DFT results

NaCdAs (space group F-43m), (110) surface, 9.2 Å film | HSE06 | calculated minimum direct energy gap 0.818 eV
ordered Hg<sub>0.5</sub>Zn<sub>0.5</sub>Te(100) surface (space group No. 33), d<sub>slab</sub> = 3.8 Å | r2SCAN | calculated minimum direct energy gap 1.766 eV
CsRbPdSe2 (space group Imm2), (010) surface, 11.4 Å film | HSE06 | calculated minimum direct energy gap 1.474 eV
ZrS<sub>2</sub>IBr (space group No. 2), freestanding sheet, thickness of 2 layers | r2SCAN+D3(BJ) | calculated minimum direct energy gap 1.715 eV
ZrSn<sub>2</sub>S<sub>2</sub>Se<sub>4</sub> (space group No. 8) | r2SCAN+D3(BJ) | calculated minimum direct energy gap 1.049 eV
ordered Mg<sub>0.25</sub>Cd<sub>0.75</sub>S<sub>0.75</sub>Se<sub>0.25</sub>(11-20) surface (space group No. 156), d<sub>slab</sub> = 10.4 Å | PBEsol | calculated minimum direct energy gap 1.785 eV
Cs<sub>3</sub>K<sub>2</sub>AuAs<sub>2</sub>(11-20) surface (space group No. 166), d<sub>slab</sub> = 6.0 Å | HSE06 (remark: doubtful: the result may have an error that comes from the set-up or the analysis) | calculated minimum direct energy gap 0.304 eV
In<sub>2</sub>S<sub>3</sub> (space group No. 11) | HSE06 | calculated minimum direct energy gap 2.229 eV [lab value: In2S3 (β, tetragonal, spinel type, I41/amd): smallest direct gap 2.03 eV]
CdI2-type HfSe<sub>2</sub>, freestanding sheet, number of layers: 1 | r2SCAN | calculated minimum direct energy gap 1.804 eV [lab value: bulk HfSe2 (1T, P-3m1): smallest direct gap 2.02 eV (reflectivity)]
HgZnSeTe (space group P3m1), (11-20) surface, 10.7 Å film | HISS | calculated minimum direct energy gap 1.721 eV
AgBi<sub>2</sub>S<sub>3</sub>Cl(010) surface (space group No. 11), d<sub>slab</sub> = 4.0 Å | LDA | calculated minimum direct energy gap 1.475 eV
Cu<sub>2</sub>ZnSiO<sub>4</sub>(010) surface (space group No. 12), d<sub>slab</sub> = 4.2 Å | HSE12 | calculated minimum direct energy gap 2.048 eV
In2Ga2Se3Te (space group Pm), sheet, 3 layers | r2SCAN+D3(BJ) | calculated minimum direct energy gap 1.074 eV
BeZnTe<sub>2</sub>(110) surface (space group No. 122), d<sub>slab</sub> = 4.1 Å | PBEsol | calculated minimum direct energy gap 2.606 eV
AgZnGaS<sub>3</sub>(010) surface (space group No. 8), d<sub>slab</sub> = 9.5 Å | HSE06 | calculated minimum direct energy gap 2.897 eV
SrTeO<sub>4</sub>(010) surface (space group No. 13), d<sub>slab</sub> = 18.1 Å | r2SCAN | calculated minimum direct energy gap 2.592 eV
Te2As2S (space group R-3m), sheet, 3 layers | HSE06+D3 | calculated minimum direct energy gap 1.272 eV
Ag2HgSiSe3Te (space group Cm), (010) surface, 4.2 Å film | HSE06 | calculated minimum direct energy gap 2.597 eV
Ba<sub>2</sub>AgSbO<sub>6</sub>(100) surface (space group No. 87), d<sub>slab</sub> = 8.4 Å | HSE06 | calculated minimum direct energy gap 1.461 eV
cubic double perovskite Cs<sub>2</sub>KInCl<sub>6</sub>(110) surface, d<sub>slab</sub> = 15.4 Å | PBEsol+D3(BJ) | calculated minimum direct energy gap 3.301 eV
ordered InP<sub>0.5</sub>As<sub>0.25</sub>Sb<sub>0.25</sub>(11-20) surface (space group No. 156), d<sub>slab</sub> = 4.3 Å | HSE06 | calculated minimum direct energy gap 2.416 eV
β-PbO2 (space group P42/mnm), (100) surface, 12.5 Å film | HSE06 | calculated minimum direct energy gap 1.180 eV
HfSeTe (space group Pm) | HSE12s (remark: doubtful) | calculated minimum direct energy gap 0.296 eV
Hf2SSe3 (space group P21/m), sheet, 1 layer | HSE06+D3(BJ) | calculated minimum direct energy gap 1.476 eV | m<sub>h</sub>* (harmonic average over directions) 0.205 mₑ [lab value: bulk Hf2SSe3 (alloy, P-3m1): band gap 1.35 eV (300 K, optical absorption edge)]
zircon LuVO<sub>4</sub>(100) surface, d<sub>slab</sub> = 10.5 Å | HSE06 | calculated minimum direct energy gap 4.575 eV [lab value: bulk LuVO4 (I41/amd): band gap 3.87 eV (luminescence excitation spectra)]
Ti3Pt2NiGe3 (space group P3m1), (11-20) surface, 4.1 Å film | LDA (remark: doubtful: the gap is so narrow that the bands may be crossed or inverted) | calculated minimum direct energy gap 0.128 eV
TeS<sub>2</sub> (space group No. 5), freestanding sheet, thickness of 2 layers | LDA | calculated minimum direct energy gap 1.875 eV
LaPtAs(110) surface (space group No. 109), d<sub>slab</sub> = 8.9 Å | HSE06 | calculated minimum direct energy gap 0.428 eV
wurtzite CdTe (space group P63mc), (10-10) surface, 11.9 Å film | r2SCAN | calculated minimum direct energy gap 1.660 eV [lab value: CdTe (wurtzite, P63mc): band gap 1.53 eV (nanostructure, micro-photoluminescence)]
TlAu<sub>3</sub>O<sub>6</sub> (space group No. 12), freestanding sheet, number of layers: 1 | HISS | calculated minimum direct energy gap 4.351 eV
GeO (space group No. 31), freestanding sheet, number of layers: 1 | HISS | calculated minimum direct energy gap 4.345 eV
LaSeCl(100) surface (space group No. 62), d<sub>slab</sub> = 18.8 Å | r2SCAN | calculated minimum direct energy gap 1.720 eV